tetragonal NiCo3Mn4 in P4/mmm, #123, (110) slab, 4.0-Å-thick slab | PBEsol+DMFT | max. long-lived d moment (PM state) 3.911 μB | instantaneous d-shell moment (maximum over sites) 3.994 μB
orthorhombic AgNa2Cl3 in Immm, #71, (001) slab, 11.7-Å-thick slab | HSE06 | mean nearest-neighbor separation 2.729 Å | height difference between the highest and lowest nuclei in the film 9.977 Å | minimum nearest-neighbour distance 2.673 Å
rhombohedral Zn3Hg2S3Se2 in R3m, #160, iodine at the selenium position (site 1 of 2), substitution level 1/8 | r2SCAN | lattice parameter a 4.002 Å | c 51.17 Å | average distance from the dopant site to its 4 nearest neighbors 2.935 Å | volume change per atom 2.073 %
Ca2CoC2N2 in C2/c | r2SCAN | average DOS within approximately ±0.4 eV of the Fermi level 0.278 states/eV per atom
triclinic Ge7SbSSe6Te in P1, #1, closely spaced dopants | r²SCAN+rVV10 | minimum distance between the two antimony atoms 3.099 Å
hexagonal Al3Ag2Sc in P6/mmm, #191 | r2SCAN | cell volume per atom 18 Å³/atom
rhombohedral Cd5STe4 in R3m, #160, (11-20) slab, 6.8-Å-thick slab | PBEsol | E_surf 0.3 J m⁻²
monoclinic Ti2TeSe6 in C2/m, #12, 2D sheet, 3-layer slab | r²SCAN+D3(BJ) | cleavage energy 0.4 J m⁻²
trigonal GaRbPH in P3m1, #156, (11-20) slab, 7.9-Å-thick slab | PET-MAD-S 1.6 (machine-learned potential) | E_surf 0.4 J m⁻²
monoclinic HZn2BO4 in P2_1, #4, neutral oxygen vacancy defect (site 4 of 4), simulation box of 32 atoms | HSE06 | calculated largest gap near E_F 4.420 eV | calculated energy gap between occupied and unoccupied states 4.420 eV [experiment: undoped HZn2BO4 (P21): band gap = 5.33 eV (powder, 295 K, diffuse reflectance)]
orthorhombic AlSc7N8 in Pmmm, #47, phosphorus at the nitrogen position (site 1 of 4), substitution level 1/16 | HSE06 | calculated largest gap near E_F 0.779 eV | calculated energy gap between occupied and unoccupied states 0.779 eV
hexagonal Zr5Ge3N in P6_3/mcm, #193 | HISS | single-crystal elastic constant C33 309.1 GPa | single-crystal elastic constant C44 101.7 GPa | Poisson's ratio (Voigt–Reuss–Hill average) 0.218
orthorhombic FeAsO4 in Pmn2_1, #31 | PBEsol (remark: not the ground state) | net magnetic moment μ 0.8 μB per atom
rhombohedral Zn4AgAu3 in R-3m, #166, (11-20) slab, 6.6-Å-thick slab | HSE06 | average DOS within approximately ±0.2 eV of the Fermi level 0.239 states/eV per atom
tetragonal Ni3CoPd4Ge4 in I-42m, #121 | MS-PBEl | calculated energy gap 0.0 eV
orthorhombic TaRb2CsS2Se2 in Fmm2, #42 | r2SCAN | average nearest-neighbor distance around Cs (CN = 6) 3.667 Å